{"compound": "K2MgPaS4", "space_group": "P2/m, no. 10", "method": "r²SCAN+rVV10", "volume [Å³ per atom]": 24.9}
{"compound": "Ca3Ni6Sn2", "space_group": "Im-3m, no. 229", "method": "r2SCAN meta-GGA", "volume [Å³ per atom]": 17.4}
{"compound": "Ba12Pd6Sn", "space_group": "Im-3, no. 204", "method": "r2SCAN meta-GGA", "volume [Å³ per atom]": 38.9}
{"compound": "zinc-blende InSb", "space_group": "F-43m", "method": "revTPSS", "volume [Å³ per atom]": 35.0, "lab value": "volume = 34.12 Å³/atom (diffraction)"}
{"compound": "Cs6I5", "space_group": "C2/m, no. 12", "method": "r²SCAN+rVV10", "volume [Å³ per atom]": 61.3}
{"compound": "K2N2F", "space_group": "C2/m, no. 12", "method": "r2SCAN meta-GGA", "volume [Å³ per atom]": 18.6}
{"compound": "Rb3Ce3USe8", "space_group": "R-3m, no. 166", "method": "r²SCAN+rVV10", "volume [Å³ per atom]": 34.6}
{"compound": "inverse spinel iron orthotitanate", "space_group": "Imma, no. 74", "method": "r²SCAN+U", "volume [Å³ per atom]": 11.2, "lab value": "Fe2TiO4 (Fd-3m): volume = 11.14 Å³/atom (diffraction)"}
{"compound": "GeNbSe4", "space_group": "P21", "method": "r²SCAN+rVV10", "volume [Å³ per atom]": 23.3}
{"compound": "CsK2Np2O7", "space_group": "P21/m, no. 11", "method": "r2SCAN meta-GGA", "volume [Å³ per atom]": 17.5}
{"compound": "SrPtIO6", "space_group": "P312, no. 149", "method": "r2SCAN meta-GGA", "volume [Å³ per atom]": 14.7}
{"compound": "Sr3Fe(CN)3", "space_group": "P-3, no. 147", "method": "r2SCAN meta-GGA", "volume [Å³ per atom]": 17.8}
{"compound": "Rb6Co3Cl14", "space_group": "P1, no. 1", "method": "r²SCAN+U+rVV10", "volume [Å³ per atom]": 29.9}
{"compound": "NaSb", "space_group": "P21/c, no. 14", "method": "revTPSS", "volume [Å³ per atom]": 29.9, "lab value": "volume = 29.80 Å³/atom (diffraction)"}
{"compound": "SrAg2AsS4", "space_group": "I222, no. 23", "method": "r2SCAN meta-GGA", "volume [Å³ per atom]": 23.2}
{"compound": "Ca5Si2Bi2", "space_group": "Cmce, no. 64", "method": "r²SCAN+rVV10", "volume [Å³ per atom]": 28.8}
{"compound": "Ba6RhP2", "space_group": "C2/m, no. 12", "method": "r²SCAN+rVV10", "volume [Å³ per atom]": 46.8}
{"compound": "La4YN4", "space_group": "C2/m", "method": "r2SCAN meta-GGA", "volume [Å³ per atom]": 19.7}
{"compound": "Ge0.938Rh0.062Se", "space_group": "Pnma", "system": "random alloy", "method": "r²SCAN+rVV10", "remark": "The cell didn't keep the structure that is given, since its layers have bonded to each other (one Rh-Se contact between them has closed from 3.36 to 2.47 Å), so its values are those of a distorted form", "volume [Å³ per atom]": 22.9}
{"compound": "marcasite-type osmium diantimonide", "method": "revTPSS", "volume [Å³ per atom]": 21.2, "lab value": "volume = 21.24 Å³/atom (298 K, diffraction)"}
{"compound": "RbK6O2", "space_group": "P-1, no. 2", "method": "r²SCAN+rVV10", "volume [Å³ per atom]": 52.7}
{"compound": "Ce2GeBr2", "space_group": "R-3m, no. 166", "method": "r²SCAN+rVV10", "volume [Å³ per atom]": 32.3}